Crystal & Space group & System & measured & Method & Result \\
\hline
CsCd$_{4}$Bi$_{3}$ & P4/mmm, no. 123 & no spin & - & r2SCAN & shear modulus μ 9 GPa; Young's modulus 25 GPa \\
GeCl2 & Fdd2 & - & - & HSE06 & calculated direct gap E$_{g}$^dir 4.43 eV \\
SbSeBr & Pnma, no. 62 & - & - & HSE06+D3 & atomic volume 27.1 Å³/atom \\
LaMn2F7 & I4/mmm & - & - & r2SCAN & D$_{calc}$ 5.37 g/cm³; energy relative to the most stable decomposition products 77 meV/atom; E$_{coh}$ 5.12 eV per atom \\
La$_{3}$Cu$_{3}$Sb$_{4}$ & I-43d, no. 220 & - & - & r2SCAN & net magnetic moment μ 0.00 μ_B/atom \\
KBiS$_{2}$ & I4$_{1}$/amd, no. 141 & - & KBiS2 (R-3m): band gap = 1.55 eV (powder, diffuse reflectance) & HSE06+D3 & calculated electronic band gap 1.38 eV \\
Bi2I3Cl3 & Fdd2 & - & - & LDA & D$_{calc}$ 5.31 g/cm³ \\
YbOCl & P4/nmm, no. 129 & - & YbOCl (layered trigonal R-3m): saturation moment per atom = 0.5333 μB (single crystal, in a saturating field, along c, 1.8 K, vibrating sample magnetometry) & r2SCAN & net magnetic moment μ 0.00 μ_B/atom \\
Ba$_{2}$H$_{3}$Cl & P-3m1, no. 164 & - & - & r²SCANh & formation energy per atom -1.27 eV per atom \\
Ra$_{3}$BaSi$_{2}$O$_{4}$ & P2$_{1}$/m, no. 11 & no spin & - & r2SCAN & formation energy per atom -2.30 eV per atom \\
VW$_{8}$P & Imm2, no. 44 & no spin & - & r2SCAN & formation energy per atom -0.15 eV per atom \\
Y$_{3}$Ni$_{2}$ & Cmmm, no. 65 & - & - & r2SCAN & net magnetic moment μ 0.12 μ_B/atom \\
Cr$_{2}$ReO$_{6}$ & P4$_{2}$/mnm, no. 136 & - & ordered moment = 1.63 μB (for Cr, 2 K, neutron powder diffraction) & r²SCAN+rVV10 & highest magnetic moment on any atom 2.37 Bohr magnetons; saturation magnetisation μ_0M_s 0.89 T; energy by which FM order is favored over the best competing order 3 meV per magnetic atom \\
Sm$_{2}$Rh$_{4}$InPb & P4/mmm, no. 123 & - & - & PBE & B$_{0}$ 121 GPa \\
Tl2MgSnTe4 & I-42m & - & - & r²SCAN+rVV10 & D$_{calc}$ 6.76 g/cm³; energy relative to the most stable decomposition products -12 meV/atom; E$_{coh}$ 3.01 eV per atom \\
TlRa$_{2}$SbO$_{6}$ & Fm-3m, no. 225 & - & - & r2SCAN & net magnetic moment μ 0.00 μ_B/atom \\
YBeGa & P-6m2, no. 187 & no spin & - & r2SCAN & B$_{0}$ 83 GPa \\
high-pressure clinoenstatite (MgSiO3) & C2/c & - & MgSiO3 (enstatite, Pbca): band gap = 8.8 eV (300 K, normal-incidence specular reflectance) & r2SCAN & calculated direct gap E$_{g}$^dir 5.71 eV \\
BaHgCrF$_{4}$ & Cccm, no. 66 & - & - & r²SCAN+U & formation energy per atom -2.81 eV per atom \\
Tl3Bi2Se5 & C2/m & - & - & r²SCAN+rVV10 & net magnetic moment μ 0.00 μ_B/atom \\
LiRuB & Pbcm, no. 57 & - & - & r2SCAN & net magnetic moment μ 0.00 μ_B/atom \\
Zn$_{2}$FeCr$_{3}$O$_{8}$ & R-3m, no. 166 & - & - & r²SCAN+U & formation energy per atom -2.12 eV per atom \\
RaGa2Cl8 & I-4 & - & - & HSE06 & calculated electronic band gap 5.60 eV \\
Li$_{3}$SbO$_{4}$ & C2/c, no. 15 & - & - & r2SCAN & B$_{0}$ 79 GPa \\